Simulation summary

With HSE06 hybrid DFT, we obtain for B2 O6 Pt1 Sr1 (R-3) a calculated minimum vertical band gap of 4.182 eV and a median optical transition energy E$_{med}$ of 9.682 eV. Calculations on Cd3 S2 Te1 (Cm) ((001) plane strained biaxially by +1.5%) with evGW@r2SCAN yield a calculated minimum vertical band gap of 1.602 eV. With HSE06+D3, we obtain for Bi3 Sb1 Se1 Te5 (R3m) ((0001) plane strained biaxially by +2%) a calculated minimum vertical band gap of 0.639 eV, a strain energy E$_{s}$ of 5.865 meV per atom and an average in-plane stress (tensile positive) of 1.402 GPa. With DFT-LDA, we obtain for Cl4 Cs1 H2 Rb1 (I422) (under an applied pressure of 0.5 GPa) a calculated minimum vertical band gap of 5.034 eV. With SCAN, we obtain for Al1 As1 In1 P1 (Pmn2$_{1}$) (fixed InGaPAs cell) a calculated minimum vertical band gap of 1.686 eV. With r2SCANh, we obtain for Bi2 O6 Ra1 (P-31m) (fixed RaSb$_{2}$O$_{6}$ cell) a calculated minimum vertical band gap of 3.366 eV. Calculations on Fe4 S1 Sb4 Se3 (P1) (under an applied pressure of 20 GPa) with DFT-LDA yield a calculated minimum vertical band gap of 0.762 eV. Calculations on C$_{8}$H$_{10}$O$_{4}$ (P2$_{1}$) with HSE06+D3 yield a calculated minimum vertical band gap of 6.704 eV. With HSE06 hybrid DFT, we obtain for Br6 Cs1 K4 Rb1 (C2/m) a calculated minimum vertical band gap of 5.442 eV. Calculations on C6H8N2O2 (P21/c) with sX-LDA yield a calculated minimum vertical band gap of 3.017 eV. Measurements on C22H14 (P-1) at ambient pressure find an optical gap of 1.84 eV (single crystal, 20 K, transmission EELS). With rVV10, we obtain for C$_{22}$H$_{14}$ (P-1) (under an applied pressure of 0.5 GPa) a calculated minimum vertical band gap of 0.501 eV. Calculations on Al1 Li1 S2 (R3m) with vdW-DF-C09 yield a calculated minimum vertical band gap of 2.847 eV. With DFT (PBEsol), we obtain for Bi1 In1 S3 Se2 Sn2 (Cm) (remark: doubtful: the gap is so narrow that the bands may be crossed or inverted) a calculated minimum vertical band gap of 0.354 eV. With HSE06 hybrid DFT, we obtain for Ag2 Hg1 Se3 Si1 Te1 (Cm) ((010) plane strained biaxially by -0.75%) a calculated minimum vertical band gap of 0.938 eV, a strain energy E$_{s}$ of 0.796 meV per atom and an average in-plane stress (tensile positive) of -0.593 GPa. With HSE06 hybrid DFT, we obtain for Al7 As2 Sb5 (R3m) ((0001) plane strained biaxially by -2%) a calculated minimum vertical band gap of 1.279 eV. Calculations on La4NiO8 (Cmmm) (-0.5% uniaxial strain along [001]) with DFT-LDA yield a calculated minimum vertical band gap of 0.609 eV. Calculations on Ba4Sr3MgGe4 (Pm) with r2SCAN meta-GGA yield a calculated minimum vertical band gap of 0.327 eV. With HSE06 hybrid DFT, we obtain for Ba1 I6 K2 Sn1 (R3) a calculated minimum vertical band gap of 3.676 eV. With MVS, we obtain for As3 Bi1 Ru2 (Pm) (remark: doubtful: the gap is so narrow that the bands may be crossed or inverted) a calculated minimum vertical band gap of 0.562 eV. With r2SCAN meta-GGA, we obtain for H1 S2 V1 (R3m) (+3% uniaxial deformation along [1-100]) a calculated minimum vertical band gap of 2.208 eV. With GFN1-xTB (tight binding), we obtain for Si2Ge3 (R3m) (at 4.5 GPa) (remark: doubtful: the gap is so narrow that the bands may be crossed or inverted) a calculated minimum vertical band gap of 1.136 eV. Calculations on Cl1 Ge2 H4 I1 K2 (Pm) with HSE06 hybrid DFT yield a calculated minimum vertical band gap of 3.365 eV and a hole conductivity effective mass (directional harmonic mean) of 1.734 mₑ. With r2SCAN meta-GGA, we obtain for Hf1 O4 Sn1 (Pmn2$_{1}$) (+3% uniaxial deformation along [001]) a calculated minimum vertical band gap of 3.000 eV. Calculations on CS2 (R-3c) (at 1 GPa) with LC-ωPBE yield a calculated minimum vertical band gap of 8.994 eV.